crystal & space group & case & method & calculated G₀W₀ gap [eV] & measured \\
\hline
tetragonal Ba₁₂TiO₈(O₂)₆ & P-4, #81 & - & G0W0@r2SCAN & 3.70 & - \\
monoclinic scandium vanadate (ScVO₄) & P2/c, #13 & - & G0W0@r2SCAN & 3.42 & ScVO4 (I41/amd): optical gap = 3.49 eV (77 K, lowest band of the luminescence excitation spectrum) \\
orthorhombic ordered Cd₀.₅Zn₀.₅P₂ & C222₁, #20 & - & G0W0@r2SCAN & 2.01 & - \\
monoclinic KNa₃Ga₄Te₈ & P2₁, #4 & against: water & G0W0@r2SCAN & 2.74 & - \\
orthorhombic Rb₄Y₂CdHfO₈ & Cmce, #64 & - & G0W0@r2SCAN & 4.99 & - \\
monoclinic InNbMoO₇ & P2₁/m, #11 & - & G0W0@r2SCAN & 3.72 & - \\
orthorhombic GeAs₂O₇ & Pnn2, #34 & - & G0W0@r2SCAN & 5.78 & - \\
trigonal KBa₂PCl₂ & P-3m1, #164 & - & G0W0@r2SCAN & 2.70 & - \\
orthorhombic lead(II) oxide & - & atoms: as cut, against: water & G0W0@r2SCAN & 3.11 & band gap = 2.7 eV (at an unstated temperature) \\
orthorhombic LiRa₂PO₂N₂ & Cmc2₁, #36 & - & G0W0@r2SCAN & 4.31 & - \\
Cs3BS3 & R-3c & - & G0W0@r2SCAN & 4.14 & - \\
tetragonal NaTlF₄ & P4/mmm, #123 & - & G0W0@r2SCAN & 5.12 & - \\
orthorhombic KBa₂AsO & Pnma, #62 & - & G0W0@r2SCAN & 1.84 & - \\
trigonal CaAl₁₂Si₄O₂₇ & P-3, #147 & - & G0W0@r2SCAN & 9.18 & - \\
rhombohedral Sr₆CaZr(BO₃)₆ & R-3, #148 & - & G0W0@r2SCAN & 7.42 & - \\
monoclinic BiGaHf₂Ti₄O₁₆ & P2, #3 & - & G0W0@r2SCAN & 3.27 & - \\